Computed values

[PBE] PbCd2F6 (space group I4/mmm, #139), (001) plane strained biaxially by +1.5%: volume = 15.2 Å³/atom
[LDA] epsilon-InSe (remark: doubtful: the gap is so narrow that the bands may be crossed or inverted): theoretical band gap = 0.05 eV; vs experiment: band gap = 1.31 eV (4 K, near-band-edge photoluminescence peak)
[PET-OMat-S (machine-learned potential)] Ga2TeS (space group Ima2, #46), (001) plane strained biaxially by +1.5%: volume = 26.5 Å³/atom
[SevenNet-l3i5+D3(BJ) (machine-learned potential)] LuTaO4 (space group P-4m2, #115) (remark: without LO-TO splitting): highest zone-center phonon frequency = 696 cm-1
[TASK] CsYHgSe3 (space group Cmcm, #63): mean electron effective mass = 0.40 m_e
[rev-vdW-DF2] BaSnSe2Te, 2D sheet: formation energy = -0.55 eV/atom
[PBEsol] β-Ge3N4 (space group P63/m, #176), (0001) plane strained biaxially by -0.75%: lowest optical phonon at the zone centre (negative if imaginary) = 104.8 cm⁻¹, mean electronic relative permittivity = 5.144
[PBE+D3(BJ)] Hf3ZrS8 (space group C2/m, #12), (100) plane strained biaxially by +1.5%: theoretical smallest direct gap = 0.893 eV
[MACE-MPA-0 (machine-learned potential)] Sr2TiNbO6 (space group P4/mmm, #123) (remark: without LO-TO splitting): highest zone-center phonon frequency = 643 cm-1
[rev-vdW-DF2] InCl3 (space group P21/c): volume = 28.7 Å³/atom
[PBEsol] CsTlNb2O7 (space group P4/mmm, #123), at 8 gigapascals: lattice constant a = 3.786 Å, lattice constant c = 10.85 Å, density = 6.779 g/cm³, mean distance to the nearest neighbour = 2.072 Å, shortest distance from Nb to its first shell of neighbours = 1.769 Å, longest distance from Nb to its first shell of neighbours = 1.944 Å
[PBE] Nb2Se3 (space group P21/m, #11), under uniaxial strain of -2.4% in the [100] direction: lattice constant a = 6.482 Å, lattice constant b = 3.454 Å, lattice constant c = 9.350 Å, density = 6.899 g/cm³, mean distance to the nearest neighbour = 2.584 Å, shortest distance from Se to its first shell of neighbours = 2.519 Å; vs experiment: Nb2Se3 (P21/m): a = 6.503, b = 3.434, c = 9.215 Å (diffraction, on the paper's own axes); unstrained Nb2Se3 (Mo2S3 type, P21/m): density = 7.012 g/cm³ (X-ray density, X-ray diffraction)
[PBE] Sc4GaAl2N7 (space group R3m): hole mass (harmonic mean over directions) = 0.610 m_e
[vdW-DF-cx] 3C-SiC (space group F-43m, #216) (remark: doubtful: the result may have an error that comes from the set-up or the analysis): mean electron effective mass = 0.29 m_e; vs experiment: electron mass = 0.31 m_e (zincblende)
[PET-OMat-S (machine-learned potential)] HfNiGe2Si2 (space group F222, #22): formation energy = -0.08 eV/atom
[PBEsol] Ca2Ta2O7 (space group Fd-3m), +0.75% biaxial strain in the (111) plane: lattice constant a = 10.46 Å, density = 6.428 g/cm³, mean distance to the nearest neighbour = 2.054 Å, shortest distance from O to its first shell of neighbours = 1.971 Å, longest distance from O to its first shell of neighbours = 2.268 Å, strain normal to the (111) plane = -0.399 %; vs experiment: unstrained Ca2Ta2O7 (Fd-3m): a = 10.37 Å (diffraction)